Computed values

| crystal | space group | case | lab value | method | remark | result |
|---|---|---|---|---|---|---|
| TaAlCo3Ni | R3m | - | - | EAM (force field) | - | Voigt–Reuss–Hill shear modulus 61.05 GPa; Young's modulus (Voigt–Reuss–Hill average) 162.6 GPa; C11 249.6 GPa; C12 120.8 GPa; C13 112.2 GPa; C33 256.5 GPa |
| Rb2SnH5F | I4mm | - | - | DFT (PBEsol) | - | Voigt–Reuss–Hill shear modulus 6.98 GPa; Young's modulus (Voigt–Reuss–Hill average) 18.18 GPa; C11 27.26 GPa; C12 10.95 GPa; C13 9.98 GPa |
| AgMn2GaSe4 | I-42m | - | - | PET-OMat-S (machine-learned potential) | not the ground state | Voigt–Reuss–Hill shear modulus 15.65 GPa; Young's modulus (Voigt–Reuss–Hill average) 42.48 GPa; C11 63.86 GPa; C12 44.30 GPa; C13 43.26 GPa; C33 58.69 GPa |
| VHfCN | R3m | - | - | PET-MAD-S 1.6 (machine-learned potential) | - | Voigt–Reuss–Hill shear modulus 161.6 GPa; Young's modulus (Voigt–Reuss–Hill average) 399.8 GPa; C11 465.1 GPa; C12 159.8 GPa; C13 149.9 GPa; C33 436.1 GPa |
| Hg2MgSeTe2 | P3m1 | on the lattice of Hg2CdSeTe2 | - | DFT (PBEsol) | - | Voigt–Reuss–Hill shear modulus 13.45 GPa; Young's modulus (Voigt–Reuss–Hill average) 36.13 GPa; C11 62.22 GPa; C12 31.35 GPa; C13 24.18 GPa; C33 61.45 GPa |
| Ta3MnFe2 | P4/mmm | - | - | PET-OMat-S (machine-learned potential) | - | Voigt–Reuss–Hill shear modulus 75.17 GPa; Young's modulus (Voigt–Reuss–Hill average) 201.9 GPa; C11 329.6 GPa; C12 152.3 GPa; C13 162.0 GPa; C33 314.6 GPa |
| RuGaH6 | R-3 | - | - | SevenNet-l3i5 (machine-learned potential) | doubtful: the cell is unstable against strain in DFT | Voigt–Reuss–Hill shear modulus 8.91 GPa; Young's modulus (Voigt–Reuss–Hill average) 20.74 GPa; C11 23.62 GPa; C12 -1.22 GPa; C13 1.71 GPa; C33 47.44 GPa |
| SrNi2Ga2 | Fddd | - | - | MACE-MPA-0 (machine-learned potential) | - | Voigt–Reuss–Hill shear modulus 15.14 GPa; Young's modulus (Voigt–Reuss–Hill average) 41.83 GPa; ΔE relative to I4/mmm -14.90 meV per atom; Poisson's ratio (Voigt–Reuss–Hill average) 0.381; polycrystalline longitudinal sound velocity 3.653 km/s; S-wave velocity of the polycrystalline material 1.599 km/s |
| Cs2Cd2PBi | P4mm | - | - | PET-OMAD-S (machine-learned potential) | - | Voigt–Reuss–Hill shear modulus 12.44 GPa; Young's modulus (Voigt–Reuss–Hill average) 30.50 GPa; C11 41.60 GPa; C12 7.11 GPa; C13 11.72 GPa; C33 25.12 GPa |
| NpIn3 | Pm-3m | - | ordered moment 1.5 μB (for Np, 4 K, Mössbauer spectroscopy) | DFT-LDA | - | Voigt–Reuss–Hill shear modulus 50.33 GPa; Young's modulus (Voigt–Reuss–Hill average) 125.3 GPa; highest spin moment of any atom 3.789 μB; Poisson's ratio (Voigt–Reuss–Hill average) 0.245; polycrystalline longitudinal sound velocity 3.756 km/s; S-wave velocity of the polycrystalline material 2.182 km/s |
| ZnSe | P-3m1 | - | ZnSe (F-43m): shear modulus 28.9 GPa (polycrystal, ultrasonic pulse-echo overlap), Young's modulus 70 GPa | rev-vdW-DF2 | - | Voigt–Reuss–Hill shear modulus 13.58 GPa; Young's modulus (Voigt–Reuss–Hill average) 35.24 GPa; C11 86.50 GPa; C12 31.68 GPa; C13 9.97 GPa |
| CoPt4Cu3 | P3m1 | - | - | EAM (force field) | - | Voigt–Reuss–Hill shear modulus 50.98 GPa; Young's modulus (Voigt–Reuss–Hill average) 140.2 GPa; C11 275.4 GPa; C12 181.3 GPa; C13 130.1 GPa; C33 255.3 GPa |
| InGaSSe | P63mc | - | - | MACE-MPA-0+D3(BJ) (machine-learned potential) | - | Voigt–Reuss–Hill shear modulus 16.47 GPa; Young's modulus (Voigt–Reuss–Hill average) 41.47 GPa; C11 72.93 GPa; C12 28.33 GPa; C13 9.05 GPa; C33 39.07 GPa |
| RbLiCrO4 | P63 | - | - | r2SCAN meta-GGA | - | Voigt–Reuss–Hill shear modulus 16.34 GPa; Young's modulus (Voigt–Reuss–Hill average) 42.01 GPa; C11 46.44 GPa; C12 22.88 GPa; C13 22.59 GPa |
| Hf5Si2N3 | R-3m | - | - | PET-OMat-S (machine-learned potential) | - | Voigt–Reuss–Hill shear modulus 90.03 GPa; Young's modulus (Voigt–Reuss–Hill average) 231.2 GPa; C11 266.9 GPa; C12 108.4 GPa; C13 146.6 GPa; C33 273.1 GPa |
| HfPdGa | P-62m | - | - | DFT (PBEsol) | - | Voigt–Reuss–Hill shear modulus 64.53 GPa; Young's modulus (Voigt–Reuss–Hill average) 170.5 GPa; C11 255.0 GPa; C12 104.9 GPa; C13 138.0 GPa; C33 173.7 GPa |
| Fe5Si7 | I4mm | - | - | MACE-MPA-0 (machine-learned potential) | - | Voigt–Reuss–Hill shear modulus 82.75 GPa; Young's modulus (Voigt–Reuss–Hill average) 209.2 GPa; C11 238.1 GPa; C12 123.8 GPa; C13 94.01 GPa; C33 231.7 GPa |
| Au2Ag3 | P2/m | - | - | SevenNet-l3i5 (machine-learned potential) | - | Voigt–Reuss–Hill shear modulus 19.93 GPa; Young's modulus (Voigt–Reuss–Hill average) 56.37 GPa; ΔE relative to R-3m 0.09 meV per atom; Poisson's ratio (Voigt–Reuss–Hill average) 0.414; polycrystalline longitudinal sound velocity 3.219 km/s; S-wave velocity of the polycrystalline material 1.230 km/s |
| HfCuGa2 | Cmcm | - | - | SevenNet-0 (machine-learned potential) | - | Voigt–Reuss–Hill shear modulus 26.86 GPa; Young's modulus (Voigt–Reuss–Hill average) 74.98 GPa; Poisson's ratio (Voigt–Reuss–Hill average) 0.396; polycrystalline longitudinal sound velocity 3.954 km/s; S-wave velocity of the polycrystalline material 1.643 km/s; ΘD (elastic) 220.0 K |
| C6H5IN2 | P-1 | - | - | r2SCAN+D3(BJ) | - | Voigt–Reuss–Hill shear modulus 3.84 GPa; Young's modulus (Voigt–Reuss–Hill average) 9.80 GPa; Poisson's ratio (Voigt–Reuss–Hill average) 0.275 |
| WCrFe | Imma | - | - | PET-OMat-S (machine-learned potential) | - | Voigt–Reuss–Hill shear modulus 92.51 GPa; Young's modulus (Voigt–Reuss–Hill average) 245.9 GPa; Poisson's ratio (Voigt–Reuss–Hill average) 0.329; polycrystalline longitudinal sound velocity 5.321 km/s; S-wave velocity of the polycrystalline material 2.687 km/s; ΘD (elastic) 385.4 K |
| Hg2GeSe4 | I-42m | - | - | PET-OMAD-S (machine-learned potential) | - | Voigt–Reuss–Hill shear modulus 11.84 GPa; Young's modulus (Voigt–Reuss–Hill average) 30.91 GPa; C11 36.99 GPa; C12 15.12 GPa; C13 24.95 GPa; C33 39.83 GPa |
| MgNiC2 | P4/nmm | - | - | HSE06 hybrid DFT | - | Voigt–Reuss–Hill shear modulus 65.75 GPa; Young's modulus (Voigt–Reuss–Hill average) 172.0 GPa; C11 235.2 GPa; C12 94.27 GPa; C13 105.7 GPa; C33 267.6 GPa |
| TaTi3Al8 | Cm | - | - | PET-OMat-S (machine-learned potential) | - | Voigt–Reuss–Hill shear modulus 74.45 GPa; Young's modulus (Voigt–Reuss–Hill average) 182.8 GPa; Poisson's ratio (Voigt–Reuss–Hill average) 0.228; polycrystalline longitudinal sound velocity 6.718 km/s; S-wave velocity of the polycrystalline material 3.988 km/s; ΘD (elastic) 522.0 K |